Bi₂Te₂Se in #166
functional: PBE+D3(BJ)
length of lattice vector a: 4.296 Å
unit cell dimension c: 29.76 Å
density: 7.875 g/cm^3
⟨d_NN⟩: 3.058 Å
mean interlayer distance: 9.921 Å
observed: a = 4.28, c = 29.86 Å (tetradymite type, hexagonal axes), density 8.08 g/cm³ (kawazulite, calculated from X-ray cell)

TiNbO4 in Cmmm
functional: PBEsol
length of lattice vector a: 6.623 Å
unit cell dimension b: 6.761 Å
unit cell dimension c: 2.953 Å
density: 5.143 g/cm^3
⟨d_NN⟩: 1.981 Å
shortest interatomic contact: 1.969 Å

intermetallic CaIn₂ in #194
functional: PBE
length of lattice vector a: 4.962 Å
unit cell dimension c: 7.809 Å
observed: a = 4.9, c = 7.75 Å (CaIn2 type)

ilmenite-type ZnSnO₃ in #148
functional: PBE
length of lattice vector a: 5.361 Å
unit cell dimension c: 14.26 Å
density: 6.517 g/cm^3
⟨d_NN⟩: 2.055 Å
shortest interatomic contact: 2.053 Å
observed: a = 5.284, c = 14.091 Å (powder, X-ray diffraction)

HfSSe in P3m1
functional: PBE+D3(BJ)
length of lattice vector a: 3.660 Å
unit cell dimension c: 5.913 Å
density: 7.010 g/cm^3
⟨d_NN⟩: 2.583 Å
mean interlayer distance: 5.913 Å

SrCa5 in C2/m, Ba substituting for Sr, 1 in 6
functional: PBE
length of lattice vector a: 6.875 Å
unit cell dimension b: 11.94 Å
unit cell dimension c: 6.858 Å
average distance from the dopant site to its 12 nearest neighbors: 4.009 Å
change in cell volume per atom: 0.430 %

TaMoSSe₃ in #156
functional: PBE+D3(BJ)
length of lattice vector a: 3.323 Å
unit cell dimension c: 12.48 Å

ordered NbAs₀.₂₅P₀.₇₅ in #5
functional: r2SCAN
length of lattice vector a: 4.763 Å
unit cell dimension b: 11.52 Å
unit cell dimension c: 4.763 Å
lattice parameter β (conventional cell): 90.40 degrees

In2AlP2Sb in P-3m1
functional: r2SCAN
length of lattice vector a: 3.820 Å
unit cell dimension c: 10.20 Å

LuAu2In in Fm-3m, Sc substituting for Lu, 12.5% Sc
functional: PBE
length of lattice vector a: 6.915 Å
average distance from the dopant site to its 8 nearest neighbors: 2.921 Å
change in cell volume per atom: -0.792 %

Ti₃Cr₂N₅ (titanium chromium nitride) in #166, C-on-N substitution (next to 6 Ti), 6.67% C doping
functional: PBE
remark: not the ground state
length of lattice vector a: 3.000 Å
unit cell dimension c: 35.98 Å
average distance from the dopant site to its 6 nearest neighbors: 2.104 Å
change in cell volume per atom: 0.469 %

Nb₃AsP₂ in #8
functional: PBEsol
length of lattice vector a: 11.86 Å
unit cell dimension b: 3.356 Å
unit cell dimension c: 10.09 Å
density: 7.162 g/cm^3
⟨d_NN⟩: 2.528 Å
lattice parameter β (conventional cell): 106.4 degrees

NiCuAl2 in Cm
functional: PBE
length of lattice vector a: 8.910 Å
unit cell dimension b: 2.917 Å
unit cell dimension c: 4.178 Å
density: 5.690 g/cm^3
⟨d_NN⟩: 2.506 Å
lattice parameter β (conventional cell): 108.7 degrees

ordered Sn₀.₂Si₀.₈C in #156, Ge-on-Sn substitution, 1 out of 4
functional: r2SCAN
length of lattice vector a: 3.159 Å
unit cell dimension c: 12.98 Å
average distance from the dopant site to its 4 nearest neighbors: 1.950 Å
change in cell volume per atom: -1.751 %

Lu₂TaNbO₈ (lutetium tantalum niobium oxide) in #3, N-on-O substitution (site 2 of 4), 1 out of 16
functional: PBE
length of lattice vector a: 5.060 Å
unit cell dimension b: 5.470 Å
unit cell dimension c: 5.338 Å
average distance from the dopant site to its nearest neighbor: 2.003 Å
change in cell volume per atom: 0.038 %

Mn₂B (manganese boride) in #140
functional: PBE
remark: doubtful
length of lattice vector a: 5.056 Å
unit cell dimension c: 4.108 Å
density: 7.632 g/cm^3
⟨d_NN⟩: 2.126 Å
shortest interatomic contact: 2.054 Å
observed: a = 5.15, c = 4.21 Å (CuAl2 type (C16)), density 7.2 g/cm³ (CuAl2 type, directly measured, not X-ray, direct density measurement)